DFT results

Task: estimate the r2SCAN+rVV10 result for Hg3SbAsS3 (P3, trigonal).
Answer: formation enthalpy -0.2 eV atom⁻¹

Task: estimate the r2SCAN+rVV10 result for AgNdSe2 (P-42_1m, tetragonal).
Answer: first-stage gravimetric selenium release capacity 9.6 %

Q: What does the Hubbard-I limit (on PBEsol, with multiplets scaled as the lanthanides' are) give for UFe2SiC (Cmcm, orthorhombic)?
A: The f-ion valence in the Hubbard-I approximation is 4 and the energy to transfer an electron from the valence band to the f shell (Hubbard-I) is 0.9 eV.

Q: What does DFT-PBE give for K2TiAs2 (Ibam)?
A: The crystallographic density D_x is 2.85 g/cm^3, the decomposition energy (negative if stable) is -32 meV per atom and the cohesive energy per atom is 3.25 eV atom⁻¹.

Q: What does DFT (r2SCAN) give for Nb2CAs MAX phase?
A: The crystallographic density D_x is 7.88 g/cm^3, the decomposition energy (negative if stable) is -6 meV per atom, the cohesive energy per atom is 6.59 eV atom⁻¹ and the DOS(E_F) is 0.33 per eV per atom.
In experiments on Nb2CAs (P63/mmc), the density is 8.025 g/cm³ (theoretical density from lattice parameters).

Q: What does DFT (r2SCAN) give for ordered K1.5Na0.5PtC2 (P6_3mc, hexagonal)?
A: The crystallographic density D_x is 4.28 g/cm^3, the decomposition energy (negative if stable) is 54 meV per atom and the cohesive energy per atom is 4.66 eV atom⁻¹.

Q: What does hybrid DFT (HSE06) give for NeFeF3 (Pm-3m)?
A: The E_g^HSE06 is 5.55 eV.

Q: What does DFT-PBE give for CaZnPH (P4/nmm, tetragonal)?
A: The mean atomic volume is 16 Å³/atom.

Q: What does DD-r2SCANH with spin-orbit coupling give for NaAuCO3 (P63/mcm)?
A: The energy by which the lowest direct gap exceeds the band gap with the DD-r2SCANH functional is 0.00 eV.

Q: What does DFT (r2SCAN) give for LaRh2Ga3 (P6/mmm, hexagonal)?
A: The crystallographic density D_x is 8.57 g/cm^3, the cohesive energy per atom is 4.65 eV atom⁻¹ and the DOS(E_F) is 0.82 per eV per atom.

Task: estimate the r2SCAN+U result for orthorhombic CrVO4 (Cmcm).
Answer: mean atomic volume 12 Å³/atom
In experiments on CrVO4 (Cmcm), the volume is 11.38 Å³/atom (diffraction).

Q: What does DFT (r2SCAN) give for Mg(ClO4)2 (magnesium perchlorate) (P2_1/c, monoclinic)?
A: The crystallographic density D_x is 2.50 g/cm^3, the decomposition energy (negative if stable) is 84 meV per atom and the cohesive energy per atom is 2.98 eV atom⁻¹.
Experiment gives it a density of 2.6 g/cm³ (anhydrous).

Task: estimate the r2SCAN+D4 result for WAsOF7 (P1, triclinic).
Answer: crystallographic density D_x 4.59 g/cm^3

Q: What does DFT (r2SCAN) give for NiMo2O6 (P4_2/mnm, tetragonal)?
A: The crystallographic density D_x is 6.03 g/cm^3, the decomposition energy (negative if stable) is 13 meV per atom and the cohesive energy per atom is 5.58 eV atom⁻¹.

Task: estimate the r2SCAN+rVV10 result for CaBe2N2 (I4/mcm, tetragonal).
Answer: crystallographic density D_x 2.75 g/cm^3, decomposition energy (negative if stable) -91 meV per atom and cohesive energy per atom 5.23 eV atom⁻¹

Task: estimate the HSEsol result for Cs2ThCl6 (Fm-3m, cubic).
Answer: magnetic moment per atom 0.0 μB per atom

Q: What does DFT (r2SCAN) give for Y3Mn3Ga2B (P-62m, hexagonal)?
A: The magnetic moment per atom is 0.0 μB per atom.

Q: What does r2SCAN+U give for NiGa2O4 (nickel gallate) (Imma, orthorhombic)?
A: The calculated minimum vertical gap between the valence and conduction bands is 2.05 eV.
Measurements on NiGa2O4 (alloy, Fd-3m) find a band gap of 3.8 eV (film, spectroscopic ellipsometry).

Task: estimate the DFT-PBE result for BaCa2Te3 (Cmcm, orthorhombic).
Answer: mean atomic volume 37 Å³/atom

Task: estimate the r2SCANh result for LiBaNbSe4 (I222, orthorhombic).
Answer: magnetic moment per atom 0.0 μB per atom

Q: What does hybrid DFT (HSE06) give for Zr2NbI6 (P-1, triclinic)?
A: The calculated minimum vertical gap between the valence and conduction bands is 0.74 eV.

Q: What does DFT (r2SCAN) give for CaPtGe (Pnma, orthorhombic)?
A: The formation enthalpy is -1.0 eV atom⁻¹.

Q: What does DFT-PBE give for BaPb (P212121)?
A: The magnetic moment per atom is 0.0 μB per atom.

Q: What does DFT (r2SCAN) give for Ca4Cu3Zn2P5 (P6_3/mmc, hexagonal)?
A: The magnetic moment per atom is 0.0 μB per atom.